Computed values

| compound | symmetry | case | method | remark | calculated smallest direct gap [eV] | lab value |
|---|---|---|---|---|---|---|
| chalcostibite CuSbS2 | - | - | hybrid DFT (HSE06) | - | 1.611 | smallest direct gap 1.41 eV (orthorhombic chalcostibite, powder, UV-VIS-NIR diffuse reflectance) |
| rhombohedral RhAcH6 | R-3m, rhombohedral | - | RS-DDH+SOC | - | 3.554 | - |
| orthorhombic MgTe2 | Pnnm, orthorhombic | - | DFT-PBEsol | - | 0.646 | - |
| cubic InN | F-43m, cubic | - | r2SCANh | - | 0.480 | band gap 0.61 eV (zincblende, direct) |
| monoclinic Cu4Ca2Te3Se | Cm, monoclinic | under 1.5 GPa pressure | DFT (r2SCAN) | - | 1.073 | - |
| tetragonal AgKSe | P4/nmm, tetragonal | - | DD-r2SCANH | - | 1.900 | - |
| trigonal TePBr | P3m1, trigonal | - | PBE0 | - | 2.031 | - |
| monoclinic Zr3Cd2O8 | C2/m, monoclinic | - | r2SCAN+D3(BJ)-ATM | - | 3.928 | - |
| cubic Sr3AsBr3 | Pm-3m, cubic | keeping the Sr3SbBr3 lattice | hybrid DFT (HSE06) | - | 2.301 | - |
| alpha-Si3N4 | - | - | hybrid DFT (HSE06) | - | 6.204 | optical gap 5.6 eV (powder, diffuse reflectance edge) |
| rhombohedral ZrSc2CaO6 | R3, rhombohedral | - | GLLB-SC | - | 7.766 | - |
| tetragonal Ba2CsF5 | I4/mmm, tetragonal | - | r2SCAN+rVV10+SOC | - | 6.833 | - |
| tetragonal Al2GaSb3 | I-4m2, tetragonal | under 0.5 GPa pressure | evGW@r2SCAN | doubtful: the pseudopotential, basis or grid may have caused an error | 1.557 | - |
| Si5GeSn4 | I-4m2 | at 8 GPa | PBEsol0+SOC | - | 1.154 | - |
| orthorhombic TiAgNaRb2Se4 | C222, orthorhombic | - | hybrid DFT (HSE06) | - | 2.360 | - |
| 2H-MoTe2 | - | (0001) biaxial strain, ε∥ = +2%, ε⊥ = 0 | DD-PBE0 | - | 1.098 | MoTe2 (P63/mmc): smallest direct gap 1.06 eV (roughly, as the A exciton's energy, at an unstated temperature, by spectroscopic ellipsometry, on exfoliated multilayer flakes) |
| tetragonal GaInCu2Se4 | I-42m, tetragonal | - | DFT (r2SCAN) | doubtful: the gap is so narrow that the bands may be crossed or inverted | 0.115 | - |
| rhombohedral CdSnAg2Cl6 | R3, rhombohedral | - | DD-r2SCANH | - | 4.887 | - |
| orthorhombic In2NP | Pmc2_1, orthorhombic | - | hybrid DFT (HSE06) | - | 0.247 | - |
| cubic MgO2 | Pa-3, cubic | (001) biaxial strain, ε∥ = -3%, ε⊥ = 0 | DFT (LDA) | - | 4.337 | MgO2 (Pa-3): optical gap 4.41 eV (nanostructure, UV-Vis absorption) |
| trigonal SnHf2SSe5 | P3m1, trigonal | - | rVV10 | - | 0.912 | - |
| tetragonal In2SeI4 | I4/mmm, tetragonal | - | hybrid DFT (HSE06) | - | 1.968 | - |
| zinc blende CdS | - | +1% [001] uniaxial strain | hybrid DFT (HSE06) | - | 1.887 | unstrained CdS (β, zincblende, F-43m): band gap 2.5 eV |
| wolframite-type VInO4 | P2/c, monoclinic | (001) biaxial strain, ε∥ = +3%, ε⊥ = 0 | BEEF-vdW | - | 1.512 | - |